Computed values

WMoAl10 in P312, neutral Al vacancy (site 4 of 5), 36-atom cell / r²SCAN (remark: doubtful: the average over energy may be far from the value at the Fermi level itself, and can even change the other way) / density of states within about 0.4 eV of the Fermi level 0.259 states/eV per atom
Cu2F5Li (001) surface in Cmcm, 14.6 Å film / r²SCAN / surface energy 0.4 J/m2
Pt2Ni3Cu in P2/m, (001) surface, 12.5 Å film / LDA / work function 5.8 eV
rhodium ditelluride (RhTe2) in Pnnm / PBEsol / density of states within about 0.2 eV of the Fermi level 0.744 states/eV per atom
HfO8Sn2Zr in P-1 / optB88-vdW / hole mass (harmonic mean over directions) 1.754 m_e
iron monoboride (FeB) in Cmcm, (001) surface, 8.9 Å film / PBEsol / mean distance to the nearest neighbour 1.935 Å / distance between the film's outermost nuclei 7.314 Å / shortest distance between two atoms 1.783 Å
alpha-scandium (0001) surface, 20.6 Å film / LDA / work function 3.6 eV; vs observed: Sc (P63/mmc): work function 3.5 eV
WMoS4 in P-6m2, Cr substituting for Mo, 1 in 4 / r²SCAN (remark: doubtful) / calculated widest gap near the Fermi level 0.641 eV / calculated gap between filled and empty levels 0.641 eV; vs observed: undoped WMoS4 (alloy, P63/mmc): band gap 1.4 eV (photoluminescence at ambient conditions)
CNTi2 in R-3m, neutral titanium-site vacancy, 28-atom cell / LDA / mean outward shift of the defect site's first shell of neighbours 0.073 Å / largest shift of a host atom 0.092 Å
Al2CoPt (110) surface in P4/mmm, 4.2 Å film / PBE / surface energy 1.6 J/m2
GaAlN2 in R3m, (11-20) surface, 6.3 Å film / LDA / ionization energy 6.0 eV
F4InNa in R-3m, calcium substitutional on indium, 1 in 4 / LDA (remark: doubtful: a missing or small moment may come from starting with too little spin, or none) / net spin moment of the cell 0.000 μB / largest spin moment on one atom 0.000 μB
CdInGaSe4 in I-4 / LDA / hole mass (harmonic mean over directions) 0.210 m_e
Ge2Si2TaTi (110) surface in F222, 4.2 Å film / r²SCAN (remark: doubtful: it includes the strain energy of another functional's geometry) / surface energy 1.3 J/m2
chalcopyrite CuGaSe2 in I-42d, (110) surface, 7.8 Å film / LDA / surface energy 0.5 J/m2
palladium ditelluride (PdTe2) in P-3m1, (10-10) surface, 10.5 Å film / SevenNet-0 (machine-learned potential) / surface energy 0.2 J/m2